1. TiCo₂RuSi₈ (P4/mmm): SevenNet-l3i5 (machine-learned potential) (remark: without LO-TO splitting) highest-frequency Γ mode without LO–TO splitting 437 cm^-1
2. delta′-niobium mononitride (P6₃/mmc): PBE (remark: without LO-TO splitting) highest-frequency Γ mode without LO–TO splitting 635 cm^-1
3. ordered HgS₀.₅Se₀.₅ (P3m1), +2.4% biaxial strain in the (0001) plane: Stillinger-Weber (force field) (remark: without LO-TO splitting) highest-frequency Γ mode without LO–TO splitting 330 cm^-1
4. Ge₅Si (Imm2), -3% uniaxial strain along [100]: RPBE (remark: without LO-TO splitting) highest-frequency Γ mode without LO–TO splitting 368 cm^-1
5. TaPb₂ScSe₆ (Fm-3m): PBEsol (remark: without LO-TO splitting) highest-frequency Γ mode without LO–TO splitting 286 cm^-1
6. NaCl-type yttrium monotelluride: PET-OMAD-S (machine-learned potential) (remark: without LO-TO splitting) highest-frequency Γ mode without LO–TO splitting 181 cm^-1
7. Ni₃PtCo₃ (R3m): EAM (force field) (remark: without LO-TO splitting) highest-frequency Γ mode without LO–TO splitting 309 cm^-1
8. MgSi2 (P-3m1): MACE-MPA-0 (machine-learned potential) (remark: without LO-TO splitting) highest-frequency Γ mode without LO–TO splitting 384 cm^-1
9. Pb2SeTe (P3m1): r2SCAN (remark: without LO-TO splitting) highest-frequency Γ mode without LO–TO splitting 117 cm^-1
10. Ta₃HfC₄ (Pm-3m), at 2.5 GPa: PBE (remark: without LO-TO splitting) highest-frequency Γ mode without LO–TO splitting 664 cm^-1
11. Ga8PAs6Sb (Pmm2): PET-OMAD-S (machine-learned potential) (remark: without LO-TO splitting) highest-frequency Γ mode without LO–TO splitting 335 cm^-1
12. NiPt₃GeSi₃ (Pm): PET-OMat-S (machine-learned potential) (remark: without LO-TO splitting) highest-frequency Γ mode without LO–TO splitting 415 cm^-1
13. ordered Cd₀.₅Zn₀.₅S₀.₅Se₀.₅ (Pmm2), +1.6% uniaxial strain along [001], other dimensions held: Stillinger-Weber (force field) (remark: without LO-TO splitting) highest-frequency Γ mode without LO–TO splitting 425 cm^-1
14. Ge₁₁Sn (P3m1): MACE-MPA-0 (machine-learned potential) (remark: without LO-TO splitting) highest-frequency Γ mode without LO–TO splitting 268 cm^-1
15. Nb₂Se₅ (I4/mmm): SevenNet-0 (machine-learned potential) (remark: without LO-TO splitting) highest-frequency Γ mode without LO–TO splitting 311 cm^-1
16. La2MgGe3Si3 (Amm2): SevenNet-0 (machine-learned potential) (remark: doubtful: it relaxed to a cell whose proportions differ from the given one's by over 8%; without LO-TO splitting) highest-frequency Γ mode without LO–TO splitting 336 cm^-1
17. AgP₂BiS₆, 2D sheet: PBE (remark: without LO-TO splitting) highest-frequency Γ mode without LO–TO splitting 544 cm^-1
18. wurtzite GaSb (P63mc), -0.5% biaxial strain in the (0001) plane: r2SCAN (remark: without LO-TO splitting) highest-frequency Γ mode without LO–TO splitting 229 cm^-1 [measured: unstrained GaSb (zinc blende, F-43m): highest zone-centre phonon 225.6 cm⁻¹ (Raman scattering)]
19. LiAsCr4O8 (Imm2): SevenNet-0 (machine-learned potential) (remark: doubtful; without LO-TO splitting) highest-frequency Γ mode without LO–TO splitting 589 cm^-1
20. MoCaPb₂O₆ (Fm-3m), on the lattice of Ba2CaMoO6: PBEsol (remark: without LO-TO splitting) highest-frequency Γ mode without LO–TO splitting 804 cm^-1
21. tetradymite-type Sb₂SeTe₂, +1.5% shear strain between [11-20] and [0001]: SevenNet-l3i5+D3(BJ) (machine-learned potential) (remark: without LO-TO splitting) highest-frequency Γ mode without LO–TO splitting 186 cm^-1 [measured: unstrained Sb2SeTe2 (rhombohedral tetradymite-type, R-3m): highest zone-centre phonon 168 cm⁻¹ (300 K, polarised micro-Raman)]
22. Pb2ZrSnO6 (P4mm): LDA (remark: without LO-TO splitting) highest-frequency Γ mode without LO–TO splitting 788 cm^-1
23. ordered Ga₀.₇₅Al₀.₂₅Sb (P3m1): MACE-MPA-0 (machine-learned potential) (remark: without LO-TO splitting) highest-frequency Γ mode without LO–TO splitting 285 cm^-1
24. MgCdGa4O8 (F-43m): MACE-MPA-0 (machine-learned potential) (remark: without LO-TO splitting) highest-frequency Γ mode without LO–TO splitting 701 cm^-1